DFT results

When MgCdGe2P4 in I-4 is calculated with HSE, the volume is 22.2 Å³ per atom. We ran r2SCANh on WZnTmNaO6 in P21 and found that its volume is 11.2 Å³ per atom. We ran r²SCAN on Sc4YN5 in I4/m and found that its volume is 12.1 Å³ per atom. We ran r²SCAN on NbZnN in Pnma and found that its volume is 13.3 Å³ per atom. We ran r²SCAN on LaVO4 in Cmcm and found that its volume is 15.0 Å³ per atom. In experiments on LaVO4 (P21/c), the volume is 13.91 Å³/atom (diffraction). When Cs3CdVSe5 in C2/m is calculated with r²SCAN, the volume is 40.0 Å³ per atom. We ran r²SCAN on Ir5Fe in Cmmm and found that its volume is 13.9 Å³ per atom. When Tc2Bi2O7 in Fd-3m is calculated with r2SCAN+rVV10, the volume is 12.8 Å³ per atom.